We ran GGA-PBEsol on a neutral Pd-on-Ga antisite in LiPdGa2 (Fm-3m) (32-atom cell) and found that its DOS within ~0.4 eV of E$_F$ is 0.278 states/eV per atom. When a neutral Se-on-Sb antisite in a sheet of BiSbSeTe2 (20-atom cell) is calculated with GGA-PBEsol, the vertical height h between the lowest and highest atoms is 7.234 angstrom, the avg. 1NN radial relaxation around the defect (+ outward, − inward) is 0.113 angstrom and the largest host-atom relaxation distance is 0.396 angstrom. We ran PBE+D3(BJ) on a (010)-oriented surface of orthorhombic Ca$_2$SnO$_4$ (calcium orthostannate) (Pbam, orthorhombic) (9.7-Å-thick slab) and found that its EA is 2.58 eV. When monoclinic Al5 As4 Ga3 Sb4 (Pm, monoclinic) is calculated with PET-MAD-S 1.6 (machine-learned potential), the volume per atom is 26.0 Å³ per atom. When a neutral V$_{\mathrm{Al}}$ center (site 1 of 3) in monoclinic Sc$_4$GaAl$_3$N$_8$ (scandium gallium aluminum nitride) (Pm, monoclinic) (periodic cell with 32 atoms) is calculated with GGA-PBEsol (remark: doubtful), the net spin magnetisation per cell is 1.077 μ_B. When monoclinic Cu1 In1 S1 Se1 (Cc, monoclinic) is calculated with GGA-PBEsol, the ΔE$_f$ is -0.47 eV per atom. We ran GGA-PBEsol on a neutral V$_{\mathrm{Sb}}$ center in hexagonal NaBeSb (sodium beryllium antimonide) (P6$_3$/mmc, hexagonal) (referenced to the elemental phases, 24 atoms per supercell, biaxial ε$_∥$ = -1.6% in (0001)) and found that its E$_{form}$ is 3.87 eV. When a Ga$_{\mathrm{Si}}$ center in tetragonal CoSi$_2$ (cobalt disilicide) (I4/mmm, tetragonal) (+1% (001) epitaxial strain, dopant fraction 1/16) is calculated with GGA-PBEsol, the lattice parameter a is 3.804 angstrom, the unit-cell parameter c is 5.274 angstrom, the average distance from the dopant site to its 4 nearest neighbors is 2.367 angstrom and the volumetric strain based on volume per atom is 0.677 %. We ran LAK on a two-dimensional crystal of Ga1 In1 S1 Se1 (remark: doubtful) and found that its EA is 3.94 eV. Measurements on W0.5Mo0.5S2 (alloy, P63/mmc) find a band gap of 1.4 eV (photoluminescence at ambient conditions). We ran PBE0@PBE on hexagonal ordered W$_{0.5}$Mo$_{0.5}$S$_2$ (P-6m2, hexagonal) and found that its computed widest band gap in the vicinity of the Fermi level is 2.021 eV and its computed HOMO-LUMO energy gap ΔE$_{HL}$ is 2.021 eV. We ran DFT-LDA on a (110)-oriented surface of tetragonal HfSiO$_4$ (hafnium silicate) (I4$_1$/amd, tetragonal) (9.4-Å-thick slab) and found that its valence band maximum below the vacuum level is 8.19 eV. We ran optB88-vdW on the (010) surface of HfTiO4 (Pc) (10.5 Å film) and found that its valence band maximum below the vacuum level is 8.24 eV.